Simulation summary

According to DFT (PBE), RbVBr3 (P63/mmc, #194) (fixed RbVCl3 cell) has a magnetic moment per atom of 0.60 μB/atom. According to DFT (PBEsol), Sr3HfTi2O9 (Cmmm, #65) has a longest O bond length in the first coordination shell of 2.048 Å. According to PET-OMat-S (machine-learned potential), ordered Sn0.2Si0.3Ge0.5 (C2, #5) (uniaxial [100] strain of -2%) has an atomic volume of 24.5 Å^3/atom. At the r2SCAN meta-GGA level, Sr2TiGeO6 (Fm-3m, #225) (fixed Sr2ZrGeO6 cell) shows a theoretical band-gap energy of 2.85 eV. According to DFT-LDA, a sheet of Sn3SO6 has a directionally averaged hole effective mass (harmonic mean) of 1.053 m0. At the DFT (PBE) level, cubic perovskite CaVO3 (remark: doubtful) shows a magnetic moment per atom of 0.07 μB/atom. Experimentally, GaAs (F-43m) has a highest zone-centre phonon of 269.1 cm⁻¹ (polycrystal, 295 K, micro-Raman). At the DFT (PBE) level, zinc blende GaAs (remark: without LO-TO splitting) shows an ω_max(Γ) of 248 1/cm. Experiment gives TiO2 (anatase, I41/amd) at ambient pressure a hole mass of 0.8 m_e (298 K). At the revPBE level, TiO2 (Fd-3m, #227) (under 1.5 GPa) (remark: doubtful) shows a directionally averaged hole effective mass (harmonic mean) of 1.249 m0. At the revPBE+D3(BJ) level, In2GaAlSe6 (P-6m2, #187) shows a ΔEf of -0.47 eV per atom. According to DFT (PBEsol), In2GaAs3 (P3m1, #156) (biaxial ε∥ = +3%, (0001) plane) has an atomic volume of 27.5 Å^3/atom. According to DFT (PBEsol), YAl3N4 (P-43m) (at 4 GPa) has a unit-cell parameter a of 4.563 Å, a density ρ of 3.948 g/cm³, a mean distance to the closest neighbouring atom of 1.953 Å and a ⟨dNN⟩ (Y site, 4-fold coordination) of 2.154 Å. At the DFT (PBE) level, a sheet of WSeTe shows a me* of 0.37 m0. At the DFT (PBEsol) level, a 2D sheet of ordered In0.75Ga0.25S (remark: doubtful) shows a CBM depth below vacuum of 4.55 eV. According to PET-OMat-S (machine-learned potential), Ga3AlN2P2 (P3m1, #156) has a ΔEf of -0.36 eV per atom. According to GFN1-xTB (tight binding), Si2CGe (P-4m2, #115) (uniaxial [100] strain of -3%) has an atomic volume of 16.1 Å^3/atom. According to DFT (PBE), Y6AlC2Pb (P4/mmm, #123) (biaxial ε∥ = -2%, (001) plane) (remark: doubtful: it includes the strain energy of another functional's geometry) has a strain energy Es of 38.01 meV/atom.